Computed values

PBEsol predicts that Li_Ni (next to 4 Mn and 8 Ni) in tetragonal Ni6FeMn (space group #123) (-2% equibiaxial strain parallel to (001), Li doping level 16.7%) has an electronic density of states near the Fermi level (within about 0.4 eV) of 0.793 states/eV per atom, a spin polarisation near the Fermi level of -25.09 %, a total magnetization of the cell of 9.015 Bohr magnetons and a highest spin moment of any atom of 3.383 Bohr magnetons. PBEsol predicts that Y_Sr in tetragonal NbTiSr2O6 (space group #87) (25% Y doping) has an electronic density of states near the Fermi level (within about 0.4 eV) of 0.308 states/eV per atom. PET-MAD-S 1.6+D3(BJ) (machine-learned potential) gives monoclinic Zn3SSeTe (space group #8) a Voigt–Reuss–Hill shear modulus of 29.19 GPa and a Young's modulus (Voigt–Reuss–Hill average) of 75.65 GPa. SevenNet-0 (machine-learned potential) predicts that the (110) α-copper indium diselenide surface (4.1 Å thin film) has a γ_surf of 0.24 J/m^2. r2SCAN predicts that Cu substituting for Mg in a sheet of MgI2 (1 in 12) has a calculated widest band gap in the vicinity of the Fermi level of 3.410 eV and a calculated HOMO-LUMO gap of 0.000 eV. optB88-vdW predicts that a freestanding sheet of monoclinic FePTe3 (space group #12) (2L) (remark: doubtful) has a calculated electronic band gap of 0.00 eV. PBE predicts that a freestanding sheet of SnHfTe2Se2 has a calculated electronic band gap of 0.00 eV. Experimentally, Ta2O5 (Pmmm) has a volume of 12.73 Å³/atom (diffraction). LDA gives orthorhombic Ta2O5 (tantala) (space group #65) a volume of 13.6 Å³ per atom.